Q: What does EAM (force field) give for PdNi in R-3m?
A: The cell volume per atom is 13.2 Å3/atom.

Q: What does PBEsol give for CuPt-ordered In0.5Ga0.5Sb in R3m ((11-20) plane strained biaxially by -2%)?
A: The cell volume per atom is 30.8 Å3/atom.

Task: estimate the PET-OMAD-S+D3(BJ) (machine-learned potential) result for TlGaSSe in P-6m2.
Answer: cell volume per atom 24.2 Å3/atom

Task: estimate the optB88-vdW result for ordered Sc0.5In0.5N in P4/mmm.
Answer: cell volume per atom 12.4 Å3/atom

Task: estimate the PBEsol result for InGaNSb in R3m ((10-10) plane strained biaxially by +1.6%).
Answer: cell volume per atom 22.1 Å3/atom

Task: estimate the PET-OMAD-S (machine-learned potential) result for Al2NAs in P-4m2.
Answer: cell volume per atom 15.7 Å3/atom

Q: What does r²SCAN give for ordered Hf0.75Ti0.25N in Pm-3m?
A: The cell volume per atom is 11.1 Å3/atom.

Task: estimate the PBE+U result for ordered Ba0.5Sr0.5Hf0.5Ti0.5O3 in Pmmm.
Answer: cell volume per atom 13.7 Å3/atom

Task: estimate the PBE result for Cd3InScO6 in R3m (under 10 GPa).
Answer: cell volume per atom 14.2 Å3/atom

Q: What does MACE-MPA-0 (machine-learned potential) give for Ba2LaNa3O6 in P4/mmm?
A: The cell volume per atom is 18.1 Å3/atom.

Task: estimate the PBE result for ordered MgCdPBr0.5Cl0.5 in C2.
Answer: cell volume per atom 28.9 Å3/atom

Task: estimate the PBE result for L12 Fe3Pt in Pm-3m.
Answer: cell volume per atom 13.1 Å3/atom
Experiment gives Fe3Pt (Pm-3m) a volume of 12.97 Å³/atom (diffraction).